{"compound": "laitakarite (Bi₄Se₂S)", "method": "rVV10", "elastic constant C33 [GPa]": 43.78, "elastic constant C44 [GPa]": 23.71, "Poisson's ratio (Hill average)": 0.300}
{"compound": "hexagonal CdZn₂O₃", "space_group": "P6₃mc, no. 186", "method": "DFT (PBEsol)", "remark": "doubtful: differences from other cells or methods may come from unequal k-meshes, smearings or other settings", "mean lattice thermal conductivity at 300 K [W/(m K)]": 10.80, "lattice thermal conductivity across the c axis at 300 K [W/(m K)]": 12.65, "lattice thermal conductivity along the c axis at 300 K [W/(m K)]": 7.114, "mean lattice thermal conductivity at 300 K with a single isotope of each element [W/(m K)]": 11.40}
{"compound": "BaLuO6Br", "space_group": "P312", "system": "at 3 GPa", "method": "HSE06+BSE", "remark": "doubtful", "binding energy of the lowest direct exciton [eV]": 1.265}
{"compound": "Rb4SSe", "space_group": "R-3m", "method": "PET-OMAD-S (machine-learned potential)", "lowest optical phonon at the zone centre (negative if imaginary) [cm⁻¹]": 43.86, "mean lattice thermal conductivity at 300 K [W/(m K)]": 1.511, "lattice thermal conductivity across the c axis at 300 K [W/(m K)]": 1.468, "lattice thermal conductivity along the c axis at 300 K [W/(m K)]": 1.597, "mean lattice thermal conductivity at 300 K with a single isotope of each element [W/(m K)]": 1.516}
{"compound": "monoclinic Ca₂RhPdZn", "space_group": "Cm, no. 8", "method": "SOGGA11", "volume [Å³ per atom]": 22.3}
{"compound": "cubic HfScZn₂", "space_group": "Fm-3m, no. 225", "method": "DFT (PBEsol)", "lowest optical phonon at the zone centre (negative if imaginary) [cm⁻¹]": 143.3, "electron-phonon coupling constant λ": 0.306, "electrons' mean free path at 300 K [nm]": 3.784}
{"compound": "trigonal Sn₂GeSi", "space_group": "P3m1, no. 156", "system": "+0.75% equibiaxial strain in (11-20)", "method": "PET-OMAD-S (machine-learned potential)", "volume [Å³ per atom]": 27.8}
{"compound": "hexagonal Ti₄InSnC₂", "space_group": "P-6m2, no. 187", "method": "PET-MAD-S 1.6 (machine-learned potential)", "lowest optical phonon at the zone centre (negative if imaginary) [cm⁻¹]": 64.48}
{"compound": "MoTe2", "space_group": "P-6m2", "method": "HSE06 hybrid DFT", "remark": "doubtful: it includes the strain energy of another functional's geometry", "energy relative to the trigonal prismatic (2H) structure [meV/atom]": 2.32}
{"compound": "tetragonal HfFeGa₅", "space_group": "P4/mmm, no. 123", "system": "[100] axis strained uniaxially by -2.4%", "method": "HSE06 hybrid DFT", "remark": "without LO-TO splitting", "top optical phonon [cm⁻¹]": 325}
{"compound": "tetragonal FrNaHgS₂", "space_group": "I-4m2, no. 119", "method": "PET-MAD-S 1.6+D3(BJ) (machine-learned potential)", "bulk modulus [GPa]": 27}
{"compound": "tetragonal ZrGeO₄", "space_group": "I4₁md, no. 109", "method": "r2SCAN meta-GGA", "volume [Å³ per atom]": 11.1, "observed": "ZrGeO4 (I41/a): volume = 10.41 Å³/atom (diffraction)"}
{"compound": "monoclinic InAl₄SbP₄", "space_group": "Cm, no. 8", "method": "DFT (PBEsol)", "Vickers hardness (empirical estimate) [GPa]": 5.833, "longitudinal speed of sound in a polycrystal [km/s]": 6.092, "transverse speed of sound in a polycrystal [km/s]": 3.372, "elastic Debye temperature [K]": 393.9}
{"compound": "hexagonal Mg₂LaHgP₃", "space_group": "P6₃/mmc, no. 194", "system": "[11-20] axis strained uniaxially by +2.4%", "method": "r2SCAN meta-GGA", "calculated band gap [eV]": 0.00}
{"compound": "trigonal Sn₃Ge₄C", "space_group": "P3m1, no. 156", "system": "at 1.5 gigapascals", "method": "HISS", "volume [Å³ per atom]": 23.0}
{"compound": "monoclinic ZrSSe", "space_group": "P2₁/m, no. 11", "system": "+1.5% biaxial strain in (100), no Poisson relaxation", "method": "PET-OMAD-S+D3(BJ) (machine-learned potential)", "remark": "without LO-TO splitting", "top optical phonon [cm⁻¹]": 316}